CoC2PO4NH6 (P-1): calculated and measured properties

### Volume
| source | value | notes |
|---|---|---|
| r2SCAN+rVV10 | 8.65 Å³/atom | calculated |
| r2SCAN+U+rVV10 | 8.73 Å³/atom | calculated |
| lab | 9.06 Å³/atom | 293 K, diffraction |